First-principles data

Ni7Si4 (space group P-6m2) | PET-OMat-S (machine-learned potential) | bulk modulus B0 191 GPa
ordered W0.5Mo0.5O2 (space group P-6m2) | optB88-vdW | bulk modulus B0 120 GPa
In2Ga2As3Sb (space group Cm) | SevenNet-l3i5 (machine-learned potential) | bulk modulus B0 48 GPa
Sc2LuAlO6 (space group P-6m2) | MACE-MPA-0 (machine-learned potential) | bulk modulus B0 160 GPa
diamond-cubic Ge (space group Fd-3m) | PBE | bulk modulus B0 59 GPa [observed: bulk modulus 75.8 GPa (diamond cubic)]
Hg2SSe (space group P-4m2), on the lattice of Cd2SSe | CHGNet 0.3.0 (machine-learned potential) | bulk modulus B0 53 GPa
W2BSi (space group P-6m2) | PET-MAD-S 1.6 (machine-learned potential) | bulk modulus B0 242 GPa
Cs2TaNbO6 (space group P4/mmm) | MACE-MPA-0+D3(BJ) (machine-learned potential) | bulk modulus B0 170 GPa
LiPb2ReO6 (space group Fm-3m) | MACE-MPA-0 (machine-learned potential) | bulk modulus B0 79 GPa
In4NP2As (space group R3m) | GFN1-xTB (tight binding) | bulk modulus B0 61 GPa
SnSi2Ge3 (space group Cm), chemically ordered, Cm | GFN1-xTB (tight binding) | bulk modulus B0 72 GPa
Ru5Pt (space group P-6m2) | PBE | bulk modulus B0 301 GPa
SrPbTa2O6 (space group Fm-3m) | SevenNet-l3i5 (machine-learned potential) | bulk modulus B0 181 GPa
Ba2ZrSnO6 (space group P4/mmm) | MACE-MPA-0+D3(BJ) (machine-learned potential) | bulk modulus B0 144 GPa
hcp Fe | PBEsol | bulk modulus B0 325 GPa [observed: Fe (phase not stated): bulk modulus 171.1 GPa (120 K)]
tetragonal PbWO4 | PET-OMAD-S (machine-learned potential) | bulk modulus B0 70 GPa [observed: bulk modulus 67 GPa]
Cd2C (space group Fm-3m) | PET-MAD-S 1.6 (machine-learned potential) | bulk modulus B0 97 GPa
rock-salt InAs (space group Fm-3m) | PBE | bulk modulus B0 62 GPa [observed: bulk modulus 40.6 GPa (6-coordinate, high-pressure phase)]
Co3Pt2Pd (space group P4/mmm) | SevenNet-l3i5 (machine-learned potential) | bulk modulus B0 178 GPa
CdZn5Te6 (space group P3m1) | PET-OMAD-S (machine-learned potential) | bulk modulus B0 46 GPa
Th2GaH4 (space group I4/mcm) | r2SCAN | bulk modulus B0 104 GPa
alpha-Al, initial structure: fcc | PBE | bulk modulus B0 79 GPa [observed: bulk modulus 70 GPa (approximate)]
HfSn2GeO8 (space group Pm), same cell size and shape as HfTi2GeO8 | PBEsol | bulk modulus B0 19 GPa
In2AlSb3 (space group P3m1) | r2SCAN | bulk modulus B0 48 GPa